vacancy-ordered double perovskite rubidium hexaiodotellurate [P4/mnc], neutral I-site vacancy (VI) (3-fold site), 36-atom simulation cell
functional: r2SCAN+D4
calculated largest eigenvalue gap in the neighborhood of the Fermi level: 0.690 eV
calculated gap between the highest occupied and lowest unoccupied levels: 0.690 eV
experiment: undoped Rb2TeI6 (P4/mnc): optical gap = 1.43 eV (optical)